Task: estimate the rev-vdW-DF2 result for Sn4S3Se (Amm2) (at 1.5 GPa) (remark: doubtful: the gap is so narrow that the bands may be inverted).
Answer: electron band mass 0.18 mₑ

Task: estimate the DFT (LDA) result for TiGa7 (Fm-3m) ((001) in-plane biaxial strain of -0.5%).
Answer: N(E) within ~0.2 eV of EF 0.536 states/eV per atom

Task: estimate the DFT (r2SCAN) result for L12 AuCu3 (Pm-3m).
Answer: bulk elastic modulus 161 GPa
As measured, it has a bulk modulus of 152 GPa.

Task: estimate the PET-OMAD-S (machine-learned potential) result for Sc2Te3 (Fddd) (+2.4% shear strain between [100] and [001]).
Answer: ΔE vs. the undeformed cell 1.559 meV atom⁻¹ and shear stress σs 0.736 GPa

Q: What does DFT (r2SCAN) give for Mo3Si4C7 (R3m) (at a pressure of 5 GPa) (remark: doubtful: the average over energy may be far from the value at the Fermi level itself, and can even change the other way)?
A: The N(E) within ~0.4 eV of EF is 0.338 states/eV per atom.

Q: What does r2SCAN+rVV10 give for Sn2GeCuSe4 (Pm)?
A: The volume per atom is 24.5 Å³/atom.

Task: estimate the DFT (r2SCAN) result for Al4NP2As (Pmm2) (remark: doubtful).
Answer: electron band mass 0.26 mₑ

Q: What does rVV10 give for C5H5ClIP (P2_1/m)?
A: The calculated electronic band gap is 2.83 eV.